Computed values

According to DFT (r2SCAN), orthorhombic NiGe (space group Pnma) has a cell volume per atom of 13.3 Å³ per atom. Experimentally, it has a volume of 13.40 Å³/atom (diffraction). At the SevenNet-l3i5 (machine-learned potential) level, the calcium nickel oxide Ca3Ni2O6 (space group I4/mmm) shows a cell volume per atom of 12.4 Å³ per atom. According to PET-OMat-S (machine-learned potential), RbK3Na2Li2Te4 (space group Fmm2) has a cell volume per atom of 34.0 Å³ per atom. According to DFT (PBEsol), FeRh5Ga4 (space group P4/mmm) has a cell volume per atom of 13.3 Å³ per atom. At the DFT (r2SCAN) level, Rh6SnPb (space group Cmmm) shows a cell volume per atom of 15.4 Å³ per atom. At the SevenNet-0 (machine-learned potential) level, PbSn3Pd8Y2Mg2 (space group Cm) shows a cell volume per atom of 18.9 Å³ per atom. According to DFT (r2SCAN), the magnesium zinc selenide MgZnSe2 (space group P-6m2) has a cell volume per atom of 23.5 Å³ per atom. According to PET-OMAD-S (machine-learned potential), Mg2Cd2SSe3 (space group Cm) has a cell volume per atom of 26.2 Å³ per atom. At the DFT-LDA level, InGa4BAs6 (space group Pm) shows a cell volume per atom of 21.4 Å³ per atom. At the DFT (PBEsol) level, intermetallic BaIrIn2 (space group R3m) shows a cell volume per atom of 27.5 Å³ per atom. In experiments on BaIrIn2 (Cmcm), the volume is 25.71 Å³/atom (diffraction). At the DFT (PBEsol) level, intermetallic Ta2Co5NiAl4 (space group I4/mmm) shows a cell volume per atom of 12.1 Å³ per atom. At the r2SCAN+SOC level, the iridium palladium silicide IrPdSi2 (space group Pmc21) shows a cell volume per atom of 14.5 Å³ per atom. At the DFT (r2SCAN) level, intermetallic ScAuCuGa (space group F-43m) shows a cell volume per atom of 16.1 Å³ per atom. At the PET-OMAD-S+D3(BJ) (machine-learned potential) level, Ga3AlTe2SSe (space group Cm) shows a cell volume per atom of 25.0 Å³ per atom. At the SevenNet-0 (machine-learned potential) level, Ge2SiN4 (space group R3m) shows a cell volume per atom of 9.6 Å³ per atom. According to DFT (r2SCAN), the vanadium tungsten germanide V3W3Ge2 (space group R32) has a cell volume per atom of 14.2 Å³ per atom. According to PET-OMAD-S (machine-learned potential), Sc3AsSe2 (space group C2/m) has a cell volume per atom of 19.7 Å³ per atom. At the PET-MAD-S 1.6 (machine-learned potential) level, B5P2AsBi2 (space group P1) shows a cell volume per atom of 15.0 Å³ per atom. According to r2SCAN+rVV10, intermetallic Ag2Zn8Ga (space group C2/m) has a cell volume per atom of 14.9 Å³ per atom. According to PET-OMAD-S (machine-learned potential), intermetallic Ru4Pt (space group P63/mmc) has a cell volume per atom of 13.6 Å³ per atom. At the CHGNet 0.3.0 (machine-learned potential) level, the hafnium manganese oxide HfMnO4 (space group P2/c) (remark: not the ground state) shows a cell volume per atom of 11.0 Å³ per atom. According to DFT (r2SCAN), intermetallic SrAlGa5 (space group P4mm) has a cell volume per atom of 21.1 Å³ per atom. At the PET-OMat-S (machine-learned potential) level, La3PSe2 (space group C2/m) shows a cell volume per atom of 28.2 Å³ per atom. According to r2SCAN+D3(BJ), H3CdSI3 (space group P1) has a cell volume per atom of 29.1 Å³ per atom. According to MACE-MPA-0 (machine-learned potential), the barium strontium niobium oxide Ba3SrNb2O9 (space group P-3m1) has a cell volume per atom of 16.4 Å³ per atom. Measurements on Ba3SrNb2O9 (P63/mmc) find a volume of 16.33 Å³/atom (diffraction). At the DFT (PBEsol) level, intermetallic Co3IrAl4 (space group Im-3m) shows a cell volume per atom of 11.9 Å³ per atom. At the DFT (r2SCAN) level, intermetallic Pd2Au3CuSn6 (space group P-3m1) shows a cell volume per atom of 21.1 Å³ per atom. According to PET-MAD-S 1.6 (machine-learned potential), the palladium gold tin arsenide Pd3Au2SnAs2 (space group Cm) (remark: doubtful: it relaxed to a cell whose proportions differ from the given one's by over 8%) has a cell volume per atom of 18.1 Å³ per atom. At the PET-OMAD-S (machine-learned potential) level, orthorhombic KCN (space group Pmmn) shows a cell volume per atom of 22.1 Å³ per atom. According to DFT (r2SCAN), CdCaBaPAs (space group Cmc21) has a cell volume per atom of 27.7 Å³ per atom. At the r2SCAN+rVV10 level, Ta2Mn (space group I4/mmm) shows a cell volume per atom of 15.4 Å³ per atom. At the DFT (r2SCAN) level, HgGa4P4Se (space group R3m) shows a cell volume per atom of 21.7 Å³ per atom.